First-principles data

PBE+U predicts that the cesium calcium manganese oxide CsCaMnO3 in Cmce, no. 64 has a net magnetic moment μ of 0.67 μB/atom.
AM05 gives LiNiP2O7 in C2, no. 5 ((100) in-plane biaxial strain of +1.6%) a net magnetic moment μ of 0.10 μB/atom.
DFT-PBEsol gives TiTaRuCo intermetallic in P4mm, no. 99 a net magnetic moment μ of 0.33 μB/atom.
DFT-PBEsol predicts that the lithium nickel cobalt oxide Li2NiCo3O8 in R3m, no. 160 (6 GPa) has a net magnetic moment μ of 0.07 μB/atom.
DFT-PBEsol gives the barium manganese arsenide BaMn2As2 in I4/mmm, no. 139 ((001) in-plane biaxial strain of +1%) a net magnetic moment μ of 0.00 μB/atom.
r2SCAN+rVV10 predicts that the vanadium platinum sulfide VPtS4 in P2/m, no. 10 has a net magnetic moment μ of 0.19 μB/atom.
DFT-r2SCAN predicts that kagome FeSn in P6/mmm, no. 191 (remark: not the ground state) has a net magnetic moment μ of 1.20 μB/atom.
DFT-PBE predicts that MnFe2Pt4Ni5 intermetallic in P4mm, no. 99 has a net magnetic moment μ of 1.17 μB/atom.
DFT-r2SCAN gives Cs2FeF4 in I4/mmm a net magnetic moment μ of 0.00 μB/atom.
SCAN gives the lanthanum bismuth iron oxide LaBiFe2O6 in R32, no. 155 (5 GPa) a net magnetic moment μ of 0.80 μB/atom.
In the lab, LuFe2O4 (charge-ordered layered rhombohedral-derived, R-3m) shows a saturation moment per atom of 0.4143 μB (magnetisation). DFT-r2SCAN predicts that the lutetium iron oxide LuFe2O4 in R-3m, no. 166 (antiferromagnetic order between adjacent (10-10) planes) has a net magnetic moment μ of 0.00 μB/atom.
optB88-vdW predicts that Au2CoAl intermetallic in P3m1, no. 156 (2.5 GPa) has a net magnetic moment μ of 0.25 μB/atom.
DFT-PBE predicts that TiSi5C5Sn in P3m1, no. 156 has a net magnetic moment μ of 0.02 μB/atom.
Measurements on unstrained MnCoNiGe (alloy, Fm-3m) find a saturation moment per atom of 1.025 μB (5 K, magnetisation isotherm to 50 kOe). DFT-PBE gives the manganese cobalt nickel germanide MnCoNiGe in F-43m, no. 216 (lattice fixed to that of MnRhNiGe) a net magnetic moment μ of 1.34 μB/atom.
DFT-PBEsol gives Sr2HfRuO6 in I4/m (+1% biaxial strain in the (001) plane) a net magnetic moment μ of 0.20 μB/atom.
DFT-PBE predicts that Fe2SSe in P21/m has a net magnetic moment μ of 0.00 μB/atom.
revTPSS gives TiNbVN3 in C2 a net magnetic moment μ of 0.15 μB/atom.
DFT-PBEsol gives CsRbFe4As4 in Cmmm (-3.6% biaxial strain in the (100) plane) a net magnetic moment μ of 0.30 μB/atom.
rSCAN predicts that WVO4 in Pmn21 (+3% biaxial strain in the (010) plane) has a net magnetic moment μ of 0.35 μB/atom.
DFT-PBE predicts that the manganese sulfide MnS2 in Pnnm, no. 58 (under uniaxial strain of +1.5% in the [100] direction, other dimensions fixed) has a net magnetic moment μ of 0.00 μB/atom.
When Fe0.25Pt0.75 (alloy, Fm-3m) is measured, the saturation moment per atom is 0.94 μB (4.2 K, magnetization). DFT-PBE predicts that isoferroplatinum (Pt3Fe) (remark: not the ground state) has a net magnetic moment μ of 1.09 μB/atom.
DFT-PBEsol predicts that Co6Ge2Si in P-6, no. 174 (lattice fixed to that of Pt6Ge2Si) has a net magnetic moment μ of 0.69 μB/atom.
Experimentally, H4FeO2Cl2 (C2/m) has a saturation moment per atom of 0.4722 μB (in a saturating field, 4 K, static-field magnetization). PBE+U predicts that H4FeO2Cl2 in C2/m, no. 12 has a net magnetic moment μ of 0.44 μB/atom.
In experiments on unstrained SmRuSi (P4/nmm), the saturation moment per atom is 0.05 μB (magnetization). DFT-PBEsol predicts that the samarium ruthenium silicide SmRuSi in P4/nmm, no. 129 ((001) in-plane biaxial strain of +2.4%, no out-of-plane cell relaxation) has a net magnetic moment μ of 2.02 μB/atom.